DFT results

Crystal & Space group & Case & Functional & Remark & Result & measured \\
\hline
MnAs$_{2}$ & I2$_{1}$2$_{1}$2$_{1}$ & - & r²SCAN+rVV10, averaged at 300 K & - & mean hole mass 0.57 mₑ & - \\
LiNbB4 & Pmmm & - & r2SCAN meta-GGA & - & net moment 0.00 μB/atom & - \\
NaTlO & Cm & - & r²SCAN+rVV10 & - & net moment 0.00 μB/atom & - \\
YFe$_{2}$H & C2/m & - & r2SCAN meta-GGA & - & theoretical band gap 0.00 eV & - \\
IrNbO2Cl4 & C2/m & - & derived from perturbation theory for the dielectric response (r²SCAN) & - & largest principal refractive index 2.52; largest principal Born charge of Nb 9.10 e & - \\
Hf$_{2}$S & P6$_{3}$/mmc & - & HSE06+D3 & - & volume 18.6 Å³/atom & - \\
vacancy-ordered double perovskite Tl2ZrCl6 & Fm-3m & - & r²SCAN, of the electrons alone, at long wavelengths & - & refractive index 1.914; birefringence 0.000 & - \\
Ba3La9AsSe15 & R3 & - & r²SCAN+rVV10 & - & energy of formation -2.35 eV/atom & - \\
Hg$_{2}$As$_{3}$Br & C2/c & - & r²SCAN+rVV10 & - & lowest optical vibration at Γ 31 cm⁻¹; highest vibration at Γ, with the longitudinal shift 263 cm⁻¹ & - \\
BaPdBi & P213 & - & r²SCAN+rVV10 & - & volume 31.6 Å³/atom & - \\
Ba$_{2}$Al$_{2}$GeSi & Imm2 & - & phonons alone in PBEsol, at 300 K & - & mean free path of electrons at 300 K 2.3 nm & - \\
SiS$_{2}$ & Pna2$_{1}$ & - & r2SCAN meta-GGA & - & volume 22.1 Å³/atom & SiS2 (I-42d): volume = 21.34 Å³/atom (diffraction) \\
FeB-type ZrSi & - & - & r2SCAN meta-GGA & - & net moment 0.00 μB/atom & - \\
Nd$_{2}$Ti$_{2}$O$_{5}$Se$_{2}$ & I4/mmm & - & HSE06 hybrid DFT & 4f moments left out & net moment 0.00 μB/atom & - \\
Ta$_{2}$O$_{3}$(SeO$_{4}$)$_{2}$ & R$\bar{3}$m & - & HSE06 hybrid DFT & - & theoretical band gap 4.45 eV & - \\
SrCu$_{2}$Sn$_{2}$ & C2/m & - & phonons alone in r²SCAN, at 300 K & - & mean free path of electrons at 300 K in r2SCAN 8.9 nm & - \\
Cs$_{2}$SnGeBr$_{6}$ & P2$_{1}$/m & - & r2SCAN meta-GGA & - & energy of formation -1.29 eV/atom & - \\
Y$_{2}$WRuB$_{4}$ & P2$_{1}$/m & - & r2SCAN meta-GGA & - & net moment 0.00 μB/atom & - \\
wolframite-type ScTaO$_{4}$ & - & temperature: 300 & r2SCAN meta-GGA & - & lattice thermal conductivity in its best direction at 300 K by the Boltzmann equation in r2SCAN 11.90 W/(m K); mean lattice thermal conductivity with one isotope of each element at 300 K by the Boltzmann equation in r2SCAN 9.45 W/(m K); share of the heat-carrying phonons' scattering that is by four-phonon collisions at 300 K by the Boltzmann equation in r2SCAN 3 %; free path beyond which half of the heat is carried at 300 K by the Boltzmann equation in r2SCAN 41.9 nm & - \\
CsNbMoO$_{6}$ & Cc & no spin & r2SCAN meta-GGA & - & theoretical least direct gap 3.24 eV & - \\
gamma-K$_{2}$CO$_{3}$ & - & - & r2SCAN meta-GGA & - & energy of formation -1.91 eV/atom & formation enthalpy = -1151 kJ/mol (298 K) \\
Na$_{2}$LiICl$_{4}$ & C2/m & - & r²SCAN+rVV10 & - & change of the mean refractive index with pressure 21.97 10⁻³ per GPa; largest acousto-optic figure of merit for longitudinal sound 17.9 10⁻¹⁵ s³/kg; largest Brillouin figure n⁷p²/ρv 1136.6 10⁻⁹ m² s/kg & - \\
Ba2MnCd3As4 & P21/m & - & HSE06 hybrid DFT & - & theoretical least direct gap 1.25 eV & - \\
Rb$_{2}$Hg$_{3}$Sn$_{2}$F$_{12}$ & R$\bar{3}$ & - & HSE06 hybrid DFT & - & theoretical band gap 3.19 eV & - \\
Cs2TiF6 & P-3m1 & - & r²SCAN+rVV10 & - & theoretical band gap 5.57 eV & - \\
Mg$_{3}$GaN & Pm$\bar{3}$m & - & isotropic Eliashberg theory in PBEsol & - & superconducting temperature by isotropic Eliashberg theory 0.0 K & - \\
La$_{3}$Sb & Pm$\bar{3}$m & - & DFT (PBEsol) & - & logarithmic mean energy of the phonons that couple 8.6 meV; London penetration depth without defects 55 nm; coherence length without defects 76 nm; spread of the superconducting gap over the Fermi surface 15 %; product of λ and the phonons' mean square energy 78 meV²; thermodynamic critical field at 0 K 58 mT & - \\
Rb$_{2}$PdAs$_{2}$ & Cmcm & - & r²SCAN+rVV10 & - & theoretical band gap 0.98 eV & - \\
Ag$_{2}$ZrBr$_{6}$ & R$\bar{3}$ & - & DD-r²SCANH with spin-orbit coupling & - & excess of the least direct gap over the band gap by DD-r2SCANH 0.09 eV & - \\
α-Ti$_{2}$O$_{3}$ & - & - & DFT (PBEsol) & - & density 4.69 g/cm³; states at Fermi level 0.42 per eV per atom & density = 4486 kg/m³ (corundum, calculated density) \\
Zr$_{2}$Se$_{3}$S & R$\bar{3}$m & - & G₀W₀@r²SCAN (with r²SCAN's spin-orbit coupling added) & - & theoretical least direct gap by G0W0 with spin-orbit coupling 0.89 eV; theoretical excess of the least direct gap over the band gap by G0W0 with spin-orbit coupling 0.00 eV & - \\
KNa$_{3}$(SO$_{4}$)$_{2}$ & P$\bar{3}$ & - & r2SCAN meta-GGA & without LO-TO splitting & top optical phonon 1209 cm-1 & - \\